At the GW (G₀W₀@PBE) level, stishovite (silicon(IV) oxide) in P42/mnm (+1.2% shear strain between [001] and [100]) shows a calculated band gap of 7.55 eV. In the lab, unstrained SiO2 (P42/mnm) shows an optical gap of 8.75 eV (single crystal, 290 K, optical absorption threshold).
At the DFT-r2SCAN level, Hf2 O8 Si1 Zr1 in I-4m2 (+0.75% biaxial strain in the (001) plane) shows a volume of 12.1 Å³/atom.
According to PET-OMAD-S (machine-learned potential), Ba2 O6 Sn1 Ti1 in P4/mmm (+3% biaxial strain in the (001) plane) has an energy relative to the unstrained cell of 21.46 meV/atom and a mean in-plane stress, positive in tension of 8.115 GPa.
According to DFT-r2SCAN, In1 N6 Sc4 Y1 in Amm2 (-1.2% biaxial strain in the (001) plane) has a lattice constant a of 4.560 Å, a lattice constant b of 11.19 Å, a lattice constant c of 6.661 Å, a density of 4.569 g/cm³, a mean distance to the nearest neighbour of 2.156 Å and a shortest distance from In to its first shell of neighbours of 2.222 Å.
According to rVV10, C1 Ge5 Pb2 Si4 in P3m1 (at 4.5 GPa) has a density of states within about 0.4 eV of the Fermi level of 0.375 states/eV per atom.
At the DFT-PBE level, N1 V1 Zr1 in Pmn21 shows a density of states within about 0.2 eV of the Fermi level of 0.625 states/eV per atom.
At the DFT-PBEsol level, Br1 Mo1 Te1 in F-43m shows a calculated smallest direct gap of 0.377 eV.
At the PW91 level, Ge1 Pb1 in P63mc shows a density of states within about 0.2 eV of the Fermi level of 0.180 states/eV per atom, a mean Fermi velocity of 3.961 10⁵ m/s and an energy relative to the I-4m2 structure of -2.81 meV/atom.
According to PET-MAD-S 1.6+D3(BJ) (machine-learned potential), Ca2SnZrO6 in Fm-3m (at 10 GPa) has a lowest optical phonon at the zone centre (negative if imaginary) of -265.5 cm⁻¹.
According to DFT (LDA), SiGe3C4 in P-43m (+1.5% biaxial strain in the (111) plane) has a volume of 11.6 Å³/atom.
At the DFT-PBEsol level, Al3 Ga1 P4 in Cm (+1.2% uniaxial strain along [010]) shows a lowest optical phonon at the zone centre (negative if imaginary) of 88.97 cm⁻¹, a mean electronic relative permittivity of 8.964 and a long-wavelength refractive index (mean over directions) of 2.994.
According to DFT-PBEsol, Ge1 O4 Si1 in P21 (-0.75% biaxial strain in the (001) plane) has a hole mass (harmonic mean over directions) of 2.599 m_e, an energy relative to the unstrained cell of 0.428 meV/atom and a mean in-plane stress, positive in tension of -0.365 GPa.